Calculated properties

compound; symmetry; case; functional; result; measured
tetragonal Sr₂H₂ClBr; P4mm; sheared by +2.25% between the [110] and [001] axes; PBEsol; lowest zone-center optical phonon frequency (negative if imaginary) 90.55 1/cm; -
CaCuSe2; P4/mmm; -; MACE-MPA-0 (machine-learned potential); lowest zone-center optical phonon frequency (negative if imaginary) 27.36 1/cm; -
RbO3Cl; R3m; -; PBE; "lowest zone-center optical phonon frequency (negative if imaginary) 71.60 1/cm; mean electronic dielectric constant ε_∞ 2.297; directionally averaged long-wavelength refractive index 1.516; birefringence Δn (n_e − n_o) -0.119"; refractive index 1.572 (powder, at 589 nm, in the basal plane, grain immersion in white light)
rhombohedral GdYPt₂Sn₂; R3m; -; PET-OMat-S (machine-learned potential); lowest zone-center optical phonon frequency (negative if imaginary) 43.16 1/cm; -
Y3Sc2GaN6; Cm; -; SevenNet-0 (machine-learned potential); lowest zone-center optical phonon frequency (negative if imaginary) 47.34 1/cm; -
orthorhombic Mg₅ZnSe₆; Cmmm; -; PBEsol; lowest zone-center optical phonon frequency (negative if imaginary) -27.56 1/cm; -
rhombohedral YTlO₃; R32; same cell size and shape as YInO₃; PBE; lowest zone-center optical phonon frequency (negative if imaginary) 104.4 1/cm; -
rhombohedral LuTeF; R3̄m; -; SevenNet-l3i5 (machine-learned potential); lowest zone-center optical phonon frequency (negative if imaginary) 29.22 1/cm; -
trigonal SnSi₄C₃Ge₂; P3m1; -; PET-MAD-S 1.6 (machine-learned potential); lowest zone-center optical phonon frequency (negative if imaginary) 55.10 1/cm; -
rhombohedral MgSb₂TiS₆; R3; -; PET-OMat-S (machine-learned potential); lowest zone-center optical phonon frequency (negative if imaginary) 60.25 1/cm; -
trigonal Pb₃C₂Ge; P3m1; -; PET-OMAD-S (machine-learned potential); lowest zone-center optical phonon frequency (negative if imaginary) 21.08 1/cm; -
trigonal Cd₃S₂Se; P3m1; (0001) biaxial strain, ε = -1%; Stillinger-Weber (force field); lowest zone-center optical phonon frequency (negative if imaginary) 70.48 1/cm; -